How well do first-principles methods describe CsYTe3O8 (R-3)?

Lattice constant c: lab: 28.933 Å (298 K, diffraction) | calculated: vdW-DF3-opt2 28.95 Å; DFT-r2SCAN 29.13 Å; BLYP 30.25 Å; DFT-HSE06 29.21 Å; optB86b-vdW 28.98 Å; r²SCAN+D4 28.96 Å; rev-vdW-DF2 29.04 Å; PBE+D3 29.01 Å; PBE0 29.21 Å; DFT (LDA) 28.42 Å; DFT-PBEsol 28.86 Å; revPBE+D3 28.99 Å; DFT-PBE 29.57 Å; vdW-DF-cx 28.86 Å
Lattice constant a: lab: 7.377 Å (298 K, diffraction) | calculated: BEEF-vdW 7.483 Å; PBE0 7.333 Å; r²SCAN+rVV10 7.284 Å; SCAN 7.326 Å; revPBE 7.546 Å; rev-vdW-DF2 7.346 Å; DFT (LDA) 7.19 Å; DFT-PBE 7.452 Å; vdW-DF-cx 7.298 Å; PBE+D3 7.361 Å; DFT-r2SCAN 7.336 Å; revPBE+D3 7.36 Å; DFT-PBEsol 7.302 Å; DFT-HSE06 7.323 Å
Volume: lab: 17.48 Å³/atom (298 K, diffraction) | calculated: DFT-PBEsol 17.09 Å³/atom; DFT-HSE06 17.41 Å³/atom; DFT-PBE 18.23 Å³/atom; RPBE 19.3 Å³/atom; vdW-DF2 19.13 Å³/atom; r²SCAN0 17.04 Å³/atom; vdW-DF-cx 17.07 Å³/atom; B3LYP 18.39 Å³/atom; revTPSS 17.39 Å³/atom; SCAN 17.32 Å³/atom; DFT (LDA) 16.31 Å³/atom; PBE0 17.44 Å³/atom; DFT-r2SCAN 17.44 Å³/atom; r²SCAN+D3 17.1 Å³/atom